Simulation summary

At the HSE06 level, the (110) surface of Rb2MnCl4 (space group I4/mmm) (ending in half a plane of Cl over Rb2MnCl2, from the bulk band edges) shows an ionization energy of 7.33 eV.
According to r²SCAN, RhVAs(001) (space group Pnma, no. 62) (outermost layer V, subsurface As, from the bulk band edges) has an ionization energy of 4.10 eV.
At the HSE06 level, the (010) surface of MgB7 (space group Imma) (ending in B over B and 3 B, from the bulk band edges) shows an ionization energy of 5.06 eV.
At the r²SCAN+U level, TiFe2O5(100) (space group Cmcm, no. 63) (outermost layer a half layer of TiFe2O5, subsurface TiFe2O5, from the bulk band edges) shows an ionization energy of 6.36 eV.
According to r²SCAN, Ta2Sr2O7(010) (space group Cmc21, no. 36) (outermost layer Sr, subsurface O, from the bulk band edges) has an ionization energy of 6.71 eV.
According to HSE06, the (010) surface of CuAlTeSe (space group Cc) (ending in AlTeSe over Cu, from the bulk band edges) has an ionization energy of 5.64 eV.
At the HSE06 level, the (010) surface of fergusonite LuNbO4 (space group C2/c) (ending in 2 O over Lu, from the bulk band edges) shows an ionization energy of 8.60 eV.
At the HSE06 level, AlLuO3(130) (space group Imma, no. 74) (outermost layer a half layer of LuO, subsurface O, from the bulk band edges) shows an ionization energy of 6.84 eV.
According to r²SCAN, LiSCN(011) (space group Pnma, no. 62) (outermost layer S, subsurface Li, from the bulk band edges) has an ionization energy of 6.06 eV.
At the HSE06 level, BiYO4(001) (space group P2/c, no. 13) (outermost layer a half layer of O, subsurface a half layer of O, O and YBi, from the bulk band edges) shows an ionization energy of 8.73 eV.
At the r²SCAN level, double perovskite NbScSr2O6(001) (space group P21/c, no. 14) (outermost layer 2 O, subsurface ScNb, from the bulk band edges) shows an ionization energy of 6.20 eV.
According to HSE06, the (0001) surface of Ga3AlO6 (space group R-3) (ending in Ga over 3 O and Al, from the bulk band edges) has an ionization energy of 7.59 eV.
When the (001) surface of TiO2 (I41/amd) is measured, the ionisation energy is 7.99 eV ((001) face, photoelectron spectroscopy). According to HSE06, the (001) face of anatase (TiO2) (outermost layer O, subsurface Ti, from the bulk band edges) has an ionization energy of 7.91 eV.
According to r²SCAN+rVV10, the (01-120) surface of HgCd4S5 (space group R3m) (ending in HgCd4S5 over HgCd4S5, from the bulk band edges) has an ionization energy of 6.06 eV.
At the HSE06 level, ZnTmCsTe3(010) (space group Cmcm, no. 63) (outermost layer a half layer of Cs, subsurface a half layer of Cs and 2 Te, from the bulk band edges) (remark: 4f levels left out) shows an ionization energy of 2.79 eV.
According to r²SCAN, the (10-10) surface of La3NiAlS7 (space group P63) (ending in half a plane of Ni over S, from the bulk band edges) has an ionization energy of 5.61 eV.
According to r²SCAN+rVV10, SbS2(110) (space group C2/m, no. 12) (outermost layer Sb, subsurface SbS, from the bulk band edges) has an ionization energy of 4.96 eV.
According to HSE06, titanite-type AlCaSiO4F(110) (outermost layer SiO, subsurface O, from the bulk band edges) has an ionization energy of 10.33 eV.
According to r²SCAN+rVV10, LiBH4·H2O(001) (space group P21/c, no. 14) (outermost layer O, subsurface H, from the bulk band edges) has an ionization energy of 7.94 eV.
According to HSE06, wolframite-type MoMgO4(001) (outermost layer O, subsurface O, from the bulk band edges) has an ionization energy of 9.08 eV.
According to r²SCAN, the (100) surface of cubic SrHfO3 (space group Pm-3m) (ending in SrO over HfO2, from the bulk band edges) has an ionization energy of 4.73 eV.
According to r²SCAN, TiAlLa3S7(10-10) (space group P63, no. 173) (outermost layer S, subsurface S and La, from the bulk band edges) has an ionization energy of 4.26 eV.
According to r²SCAN, ilmenite-type SnMgO3(0001) (space group R-3, no. 148) (outermost layer Mg, subsurface 3 O, from the bulk band edges) has an ionization energy of 6.22 eV.
According to HSE06, ZnAgPS4(010) (space group Pna21, no. 33) (outermost layer ZnS, subsurface S, from the bulk band edges) has an ionization energy of 6.82 eV.